Computed values

Ag₄NaCl₅ (I4/mmm)
functional: PBEsol+D3(BJ)
ΔHf: -0.83 eV/atom

IrGdSi₃ (I4mm)
functional: PBEsol+SOC
N(E) within ~0.2 eV of EF: 0.318 states/eV per atom
largest atomic spin magnetic moment: 6.688 μ_B
largest orbital moment magnitude on any atom: 0.093 μ_B

AlAgRbF₆ (C2)
functional: DFT (PBEsol)
remark: without LO-TO splitting
ω_max(Γ): 603 cm-1

AlHfSe (P4/nmm)
functional: SCAN
ΔHf: -0.81 eV/atom

GaRh₂Mg (Fm3̄m), lattice parameters set to MgRh₂Si values
functional: DFT-LDA
theoretical bandgap energy: 0.00 eV

CuAuCa₄ (I422), under biaxial strain of -1% in the (001) plane
functional: SevenNet-0 (machine-learned potential)
remark: without LO-TO splitting
ω_max(Γ): 164 cm-1

TlCs₄Cl₅ (I4), uniaxial strain ε = +2.4% along [100]
functional: r2SCAN meta-GGA
static k value: 8.9

CuZn₃ (I4/mmm), lattice parameters set to Au₃Cu values
functional: PET-MAD-S 1.6 (machine-learned potential)
remark: without LO-TO splitting
ω_max(Γ): 112 cm-1

GaZnZrCa (F4̄3m)
functional: DFT (PBEsol)
lowest optical-branch frequency at the BZ center (negative for an imaginary mode): 125.7 cm-1
mean free path of electrons at 300 K: 2.686 nm

BeTe (F4̄3m)
functional: B3LYP
theoretical bandgap energy: 3.33 eV
expt.: band gap = 2.8 eV

Sn₂Ti₂O₇ (C2/m)
functional: DFT (PBEsol)
ΔHf: -2.23 eV/atom

HfNb2Au (P4/mmm)
functional: DFT-LDA
remark: doubtful
average vF: 3.095 10⁵ m/s

CaSrNF (R3m)
functional: DD-r2SCANH
theoretical minimum direct band gap: 3.398 eV

c-BN
functional: CHGNet 0.3.0+D3(BJ) (machine-learned potential)
average volume per atom: 5.8 Å³/atom
expt.: volume = 5.91 Å³/atom (diffraction)

SnCdAu₂S₃Te (Cm)
functional: DFT (PBEsol)
N(E) within ~0.2 eV of EF: 0.091 states/eV per atom

Ga₂Zn₂CaN₄ (Cm)
functional: DFT (PBEsol)
lowest optical-branch frequency at the BZ center (negative for an imaginary mode): 97.17 cm-1